| Compound | Space group | Theory | Remark | Result | experiment |
|---|---|---|---|---|---|
| hcp Zn | - | revPBE | - | lattice constant a 2.683 Å; lattice constant c 5.019 Å | a = 2.665, c = 4.947 Å (293 K) |
| B1 LiCl | - | hybrid DFT (HSE06) | - | lattice constant a 5.113 Å | a = 5.14 Å (298 K) |
| PbTaSe2 | P-6m2 | MS2 | - | lattice constant a 3.433 Å; lattice constant c 9.370 Å | a = 3.44, c = 9.35 Å (diffraction) |
| hexagonal LuMnO3 | P6_3cm | vdW-DF2 | - | lattice constant a 6.155 Å; lattice constant c 11.659 Å | a = 6.046, c = 11.407 Å (diffraction) |
| Ba3InS4Cl | I4/mcm | optB88-vdW | - | lattice constant a 8.360 Å; lattice constant c 14.495 Å | a = 8.361, c = 14.381 Å (296 K, diffraction) |
| Zn3In2S6 | P3m1 | DFT (r2SCAN) | - | lattice constant a 3.876 Å; lattice constant c 18.251 Å | a = 3.87, c = 18.9 Å (X-ray diffraction) |
| half-Heusler LaPdBi | - | MS2 | - | lattice constant a 6.856 Å | a = 6.82 Å |
| tetragonal TlS | I4/mcm | PBE+D3 | - | lattice constant a 7.771 Å; lattice constant c 6.876 Å | a = 7.77, c = 6.79 Å (TlSe type, normal conditions) |
| K2Au2SnS4 | P-1 | r2SCAN+D3 | - | lattice constant a 7.246 Å; lattice constant b 8.144 Å; lattice constant c 9.056 Å; cell angle α 72.41 degrees; cell angle β 82.67 degrees; cell angle γ 69.00 degrees | - |
| Ti2AlC MAX phase | P63/mmc | r2SCAN+D3 | - | lattice constant a 3.039 Å; lattice constant c 13.636 Å | a = 3.04, c = 13.6 Å (powder, XRD) |
| C1b MnNiSb | - | revPBE+D3 | D3 may have made this false | lattice constant a 5.819 Å | a = 5.905 Å (diffraction) |
| chalcopyrite TlCuSe2 | - | DFT-LDA | - | lattice constant a 5.778 Å; lattice constant c 11.623 Å | a = 5.844, c = 11.65 Å (chalcopyrite, L.T., 298 K) |
| thenardite (Na2SO4) | - | B3LYP | - | lattice constant a 5.900 Å; lattice constant b 9.933 Å; lattice constant c 12.359 Å | a = 5.86 Å (oF56, on the paper's own axes) |
| α-CuSCN | - | revPBE | - | lattice constant a 6.862 Å; lattice constant b 11.098 Å; lattice constant c 7.394 Å | a = 6.662, b = 10.994, c = 7.224 Å (diffraction, on the paper's own axes) |
| CsIO3 | R3m | r2SCAN+D3 | - | lattice constant a 6.581 Å; lattice constant c 8.024 Å | a = 6.605 Å |
| iseite (Mn2Mo3O8) | - | r2SCAN+D4 | - | lattice constant a 5.771 Å; lattice constant c 10.187 Å | a = 5.8, c = 10.242 Å (293 K, diffraction) |
| KIn(TeO3)2 | Pnma | RPBE | - | lattice constant a 14.056 Å; lattice constant b 5.961 Å; lattice constant c 9.021 Å | a = 13.304, b = 5.834, c = 8.251 Å (298 K, diffraction, on the paper's own axes) |
| monoclinic Li2ZrO3 | C2/c | DFT (PBEsol) | - | lattice constant a 5.338 Å; lattice constant b 9.017 Å; lattice constant c 5.369 Å; cell angle β 111.74 degrees | a = 5.427, b = 9.031, c = 5.423 Å (powder X-ray diffraction, on the paper's own axes) |
| franklinite (ZnFe2O4) | - | BEEF-vdW | - | lattice constant a 8.547 Å | a = 8.44 Å |
| orthorhombic PdSe2 | Pbca | OFR2 | - | lattice constant a 5.754 Å; lattice constant b 5.882 Å; lattice constant c 7.725 Å | a = 5.72, b = 5.8, c = 7.67 Å (diffraction, on the paper's own axes) |
| LiGaO2 | Pna21 | DFT (PBE) | - | lattice constant a 5.460 Å; lattice constant b 6.433 Å; lattice constant c 5.084 Å | a = 5.406, b = 6.38, c = 5.013 Å (beta, orthorhombic, Pna2_1 setting, X-ray powder diffraction, on the paper's own axes) |
| RbAuCl4 | C2/c | DFT (PBE) | - | lattice constant a 12.718 Å; lattice constant b 6.071 Å; lattice constant c 10.412 Å; cell angle β 102.04 degrees | b = 5.902 Å (crystal structure determination, on the paper's own axes) |
| full-Heusler LiPd2Ge | - | vdW-DF-cx | - | lattice constant a 6.006 Å | a = 6.008 Å (Heusler L21, 300 K, powder XRD) |
| alpha-Sr3(PO4)2 | - | DFT-LDA | - | lattice constant a 5.293 Å; lattice constant c 19.469 Å | a = 5.378, c = 19.754 Å (diffraction) |
| CdI2-type MnI2 | - | r2SCAN+D4 | - | lattice constant a 4.130 Å; lattice constant c 6.906 Å | a = 4.16, c = 6.82 Å (CdI2 type) |
| orthorhombic PbCl2 | - | vdW-DF-cx | - | lattice constant a 7.527 Å; lattice constant b 4.505 Å; lattice constant c 9.049 Å | a = 7.605 Å (compiled crystal data, on the paper's own axes) |
| tetragonal spinel LiZnNbO4 | P4_322 | r2SCAN+D3 | - | lattice constant a 6.050 Å; lattice constant c 8.319 Å | a = 6.082, c = 8.382 Å (293 K, diffraction) |
| Zn2GeO4 | R-3 | vdW-DF3-opt2 | - | lattice constant a 14.319 Å; lattice constant c 9.571 Å | a = 14.22, c = 9.48 Å |
| Pb3BiV3O12 | Cc | HSE06+D3 | - | lattice constant a 10.681 Å; lattice constant b 15.098 Å; lattice constant c 9.243 Å; cell angle β 125.29 degrees | - |
| K2Si2O5 | Cc | DFT (PBE) | - | lattice constant a 16.819 Å; lattice constant b 11.404 Å; lattice constant c 10.127 Å; cell angle β 116.65 degrees | - |
| spinel FeV2O4 | - | rVV10 | - | lattice constant a 8.447 Å | a = 8.452 Å (300 K, X-ray powder diffraction) |
| Heusler Co2FeGa | - | BEEF-vdW | - | lattice constant a 5.751 Å | a = 5.737 Å |